First-principles data

1. In3GaSe3S, sheet, -0.75% biaxial strain in its plane: GGA-PBEsol (remark: doubtful) directionally averaged hole effective mass (harmonic mean) 0.312 mₑ
2. CoAgNi (P3m1), -0.75% uniaxial strain along [0001]: EAM (force field) E(ε) − E(0) 0.396 meV/atom, σ (uniaxial, tension positive) -1.288 GPa
3. ordered SnS₀.₅Se₀.₅ (Pmn2₁): LDA lowest optical phonon frequency at Γ (imaginary shown as negative) 35.39 cm⁻¹
4. TiWAl6 (P4/mmm): WC electronic density of states near the Fermi level (within about 0.2 eV) 0.353 states/eV per atom
5. ordered Sn₀.₅Ge₀.₅Te (Fd3̄m): GGA-PBE formation energy -0.17 eV atom⁻¹
6. GeMgN₂ (R3m), +0.8% isotropic strain within the (0001) plane: GGA-PBEsol mean atomic volume 12.1 Å³/atom
7. Ge₂NbTi (Cmmm): GGA-PBEsol mean atomic volume 16.0 Å³/atom
8. tetragonal LaO₄V (I4₁/amd), +2% isotropic strain within the (100) plane: r²SCAN computed band gap Eg 3.31 eV; vs lab value: unstrained LaO4V (monoclinic monazite, P21/c): band gap = 3.4 eV (powder, 300 K, diffuse reflectance)
9. CdSe₆SiW₆ (P6̄): GFN1-xTB (tight binding) electronic density of states near the Fermi level (within about 0.4 eV) 0.113 states/eV per atom
10. AlB₃N₂P₂ (Pmm2): PBE+D3(BJ) unit-cell parameter a 3.050 Å, lattice parameter b 6.216 Å, length of lattice vector c 5.334 Å, density ρ 2.453 g/cm^3, ⟨dNN⟩ 1.605 Å
11. spinel Ga₂MnO₄: LDA+U total magnetic moment per atom 0.00 μB per atom
12. GaInSSe (P6̄m2): MACE-MPA-0+D3(BJ) (machine-learned potential) mean atomic volume 26.0 Å³/atom
13. Rh, at p = 7.5 GPa: GGA-PBEsol unit-cell parameter a 3.749 Å, density ρ 12.97 g/cm^3, ⟨dNN⟩ 2.651 Å, shortest Rh nearest-neighbour distance 2.651 Å, maximum first-shell Rh–neighbour separation r_max 2.651 Å, ΔV/V0 -2.355 %; vs lab value: Rh (Fm-3m) at ambient pressure: a = 3.803 Å (296 K, X-ray diffraction), density = 12.41 g/cm³ (wrought metal)
14. GeO₈Ti₃ (Cmmm), fixed Sn₃GeO₈ cell: GGA-PBE (remark: doubtful) computed band gap Eg 1.13 eV
15. NbReS4 (P-6m2), at 2 GPa: rev-vdW-DF2 unit-cell parameter a 3.253 Å, length of lattice vector c 11.56 Å, density ρ 6.386 g/cm^3, ⟨dNN⟩ 2.429 Å, Nb-site bond length averaged over the 6 nearest neighbours 2.458 Å
16. ZnTe (F-43m), +1.2% biaxial strain in the (001) plane: GGA-PBE density ρ 5.371 g/cm^3, ⟨dNN⟩ 2.686 Å, shortest Zn nearest-neighbour distance 2.686 Å, maximum first-shell Zn–neighbour separation r_max 2.686 Å, strain perpendicular to the (001) plane -1.290 %; vs lab value: unstrained ZnTe (cubic, F-43m): density = 5.636 g/cm³ (single crystal, 298 K)
17. fluorite-type GeO₂: r²SCAN (remark: doubtful: it includes the strain energy of another functional's geometry) formation energy -1.10 eV atom⁻¹; vs lab value: GeO2 (phase not stated): formation enthalpy = -580 kJ/mol (298 K)
18. CHf₃P₃Zr (Amm2): PET-OMAD-S (machine-learned potential) formation energy -1.22 eV atom⁻¹
19. MnAs2F12 (I-42d): PBE+U total magnetic moment per atom 0.33 μB per atom
20. Ca₄O₅Zn (I4/mmm), ε = +3% along [001], all other strain components zero: PET-MAD-S 1.6+D3(BJ) (machine-learned potential) E(ε) − E(0) 7.696 meV/atom, σ (uniaxial, tension positive) 5.992 GPa
21. ordered Sn₀.₂₅Ge₀.₇₅Se (Pm), uniaxial strain ε = -1.2% along [010]: rev-vdW-DF2 maximum first-shell Ge–neighbour separation r_max 2.617 Å, average strain perpendicular to the loading direction 0.500 %
22. orthorhombic NiGe (Pnma), +3% biaxial strain in the (001) plane: RPBE+SOC electronic density of states near the Fermi level (within about 0.2 eV) 0.277 states/eV per atom
23. Al₆As₅P (Pm), -1.5% isotropic strain within the (001) plane: rSCAN conduction-band effective mass 0.31 mₑ
24. O₄RhSr₂ (I4/mmm): GGA-PBE mean atomic volume 14.0 Å³/atom
25. Nb₃W₃Zn₄ (Amm2), -1.2% isotropic strain within the (010) plane: PET-OMat-S (machine-learned potential) mean atomic volume 15.7 Å³/atom
26. Se₈SnTi₂V (P3̄m1), fixed Hf₂VSnSe₈ cell: PBE+D3(BJ) total magnetic moment per atom 0.09 μB per atom
27. ordered Cd₀.₅Zn₀.₅O (P3m1), at p = 20 GPa: GGA-PBEsol mean atomic volume 12.1 Å³/atom
28. Fe₂Si₂Y (I4/mmm): r²SCAN+rVV10 electronic density of states near the Fermi level (within about 0.2 eV) 0.760 states/eV per atom
29. ordered CdS₀.₅Se₀.₅ (R3̄m): GGA-PBEsol formation energy -0.51 eV atom⁻¹
30. MoO₉W₂ (P4/mmm): TPSS electronic density of states near the Fermi level (within about 0.4 eV) 0.099 states/eV per atom
31. beta-GaS (P6₃/mmc), +1.6% isotropic strain within the (0001) plane: HSE06@PBE computed direct band gap 2.115 eV; vs lab value: unstrained GaS (hexagonal, P63/mmc): smallest direct gap = 3.05 eV
32. BaHfO₆PbZr (Pmmm), +3% isotropic strain within the (001) plane: GGA-PBE computed direct band gap 3.361 eV